Calculated properties

Formula	Symmetry	Case	Method	Remark	Result	experimental value
hcp Nb	P63/mmc	-	PBEsol	-	electronic density of states near the Fermi level (within about 0.2 eV) 1.355 states/eV per atom	-
hexagonal BrPTa	P-6m2	-	r2SCAN	doubtful	electronic density of states near the Fermi level (within about 0.2 eV) 0.291 states/eV per atom	-
orthorhombic CdZn11	Pmm2	+0.5% (100) biaxial strain	PBE	-	largest Cd–ligand distance in the first coordination shell 2.995 Å	-
YH3	Fm-3m	+2.4% biaxial strain in the (001) plane, other dimensions held	r2SCAN	doubtful	electronic density of states near the Fermi level (within about 0.2 eV) 0.053 states/eV per atom	-
NaCl-type gadolinium monosulfide	-	+1.5% (11-20) biaxial strain	PBEsol	-	ρ_calc 7.328 g/cc; mean nearest-neighbour distance 2.767 Å; minimum first-shell distance around Gd 2.767 Å; largest Gd–ligand distance in the first coordination shell 2.802 Å; strain perpendicular to the (11-20) plane -1.044 %	unstrained GdS (cubic, Fm-3m): density 7.26 g/cm³
monoclinic AlGaSb2	Cm	+0.8% (001) biaxial strain	r2SCAN	-	theoretical smallest valence-to-conduction band gap at the same k-point 0.607 eV	-
tetragonal HfN2Zr	P4/mmm	+2% (001) biaxial strain	PBEsol	-	lowest Γ-point phonon frequency excluding acoustic modes (imaginary reported as negative) 169.3 cm-1	-
orthorhombic GeO6Si2	C222	-	PET-MAD-S 1.6 (machine-learned potential)	-	mean atomic volume 14.5 Å^3/atom	-
trigonal Ga3N2Sb	P3m1	-	PBEsol	-	electronic density of states near the Fermi level (within about 0.4 eV) 0.221 states/eV per atom	-
Co3NiSi8	Pm-3m	+1% uniaxial strain along [110]	r2SCAN	-	mean atomic volume 12.6 Å^3/atom	-
germanium(II) selenide	-	2D sheet, -0.5% in-plane biaxial strain	HSE06	doubtful	CBM depth below vacuum 3.06 eV	-
half-Heusler HfNiSi	-	-	PBEsol	doubtful	single-crystal elastic constant C11 294.2 GPa; single-crystal elastic constant C12 104.8 GPa; νH 0.264; isotropic aggregate VP 5.603 km/s	-
hexagonal MoSe4W	P-6m2	-	HSE06@PBE	-	theoretical smallest valence-to-conduction band gap at the same k-point 1.968 eV	MoSe4W (alloy, P63/mmc): smallest direct gap 1.6 eV (80 K, reflectance)
PbLa2TiO6	R-3	-	LDA (VWN)	doubtful	conduction-band effective mass 2.64 m_0	-
Ga4SeS3	Pm	-	r2SCAN	-	theoretical band gap Eg 2.06 eV	-
Mo4Ni2C	Fd-3m	-	PBE	-	lattice constant a 11.28 Å	-